At the DFT (LDA) level, Co5Fe3 in Cmmm shows a N(E) within ~0.2 eV of EF of 0.991 states/eV per atom, a spin polarization around the Fermi energy of -61.32 %, a shear modulus (VRH average) of 79.21 GPa, a Young's modulus (Voigt–Reuss–Hill average) of 215.3 GPa, a highest spin moment of any atom of 2.571 Bohr magnetons and a magnetocrystalline anisotropy energy (MAE, easy axis positive) of 0.004 meV atom⁻¹.
According to HSE06+D3, C4H5BrN2O in P-1 (ε_biax = -2% in the (001) plane) has a calculated minimum direct energy gap of 5.198 eV.
At the DFT (LDA) level, Pb3Sn in Pmmn (with the lattice vectors of GePb3) shows a N(E) within ~0.2 eV of EF of 0.200 states/eV per atom.
According to DFT-PBEsol, RbK5P2 in P3m1 has a heat of formation of -0.2 eV per atom.
According to SevenNet-0 (machine-learned potential), BaCd2Cs2Te4 in C2/m (remark: without LO-TO splitting) has a highest Γ-point phonon frequency of 139 cm-1.
At the WC level, CrMn2 in Fd-3m (remark: doubtful: it includes the strain energy of another functional's geometry) shows a heat of formation of 0.1 eV per atom.
At the DFT-HSE06 level, Hf2CoIn in P4/mmm (spins alternating (110) planes) shows a net magnetization of 0.0 Bohr magnetons per atom.
At the DFT-HSE06 level, TaVGe in Imma (-1.6% uniaxial strain along [100]) shows a calculated band gap Eg of 0.0 eV.
At the DFT-HSE06 level, CdO6Sc2Sn in R3 (+1% axial strain along [0001] at fixed cross-section) shows a calculated band gap Eg of 4.2 eV.
According to MACE-MPA-0 (machine-learned potential), Ba3O9Sc2Zr in P-3m1 (remark: without LO-TO splitting) has a highest Γ-point phonon frequency of 654 cm-1.
According to rev-vdW-DF2, S8VW3 in P-6m2 has a heat of formation of -1.0 eV per atom.
At the CAM-B3LYP level, Cd3Mg4SSe6 in Cm shows a calculated minimum direct energy gap of 5.339 eV.
At the DFT-PBEsol level, Ag2AuTe2 in C2/m (ε_biax = +2.4% in the (010) plane) shows an optical reflectivity at a wavelength of 589 nm of 51.62 %, a refractive index at 589 nm of 2.921, an extinction coefficient k at 589 nm of 2.962, a refractive index at 193 nm of 1.266 and an extinction coefficient k at 193 nm of 1.733.
At the DFT-HSE06 level, Li2O7Si3 in Pbcm (uniaxial strain ε = +1.6% along [100]) shows a largest O–ligand distance in the first coordination shell of 1.657 angstrom and a mean strain normal to the load axis of -0.392 %.
According to WC, Ba2CuGe3Pt4 in P-4m2 (remark: doubtful: it includes the strain energy of another functional's geometry) has a heat of formation of -0.7 eV per atom.
According to DFT-r2SCAN, beta-NaFeO2-type GeN2Zn (uniaxial strain ε = -1% along [001]) has an a-axis length of 5.463 angstrom, a cell length b of 6.449 angstrom, a length of lattice vector c of 5.141 angstrom, a density of 6.088 g/cm3, a mean nearest-neighbour (NN) spacing of 1.898 angstrom and a shortest Ge–X distance (X in the first shell) of 1.852 angstrom. Experiment gives GeN2Zn (Pna21) a = 5.454, b = 6.441, c = 5.194 Å (diffraction, on the paper's own axes).
At the SevenNet-0 (machine-learned potential) level, Ir5Ni7 in P3m1 (remark: without LO-TO splitting) shows a highest Γ-point phonon frequency of 266 cm-1.
According to DFT (LDA), MoNb4W5 in P4/mmm has a calculated band gap Eg of 0.0 eV.
According to WC, Ba2O6PbTi in P4/mmm has a N(E) within ~0.2 eV of EF of 0.178 states/eV per atom.
At the PET-OMat-S (machine-learned potential) level, GeHgS2 in P3m1 (remark: without LO-TO splitting) shows a highest Γ-point phonon frequency of 394 cm-1.
According to r2SCAN+D3(BJ), AmNTe in P4/nmm (remark: doubtful) has a frequency of the lowest Γ-point optical mode (negative values denote imaginary frequencies) of 44.42 cm-1.
At the DFT-PBEsol level, La3O9Sc2Y in P3m1 (with the lattice vectors of La3YLu2O9) shows a calculated band gap Eg of 3.3 eV.
At the DFT-HSE06 level, Ti2Au2AlTl in P-4m2 shows a mean atomic volume of 20 Å³/atom.
At the vdW-DF-cx level, Ca3O9Sc2Zr in P-3m1 shows a N(E) within ~0.4 eV of EF of 0.724 states/eV per atom.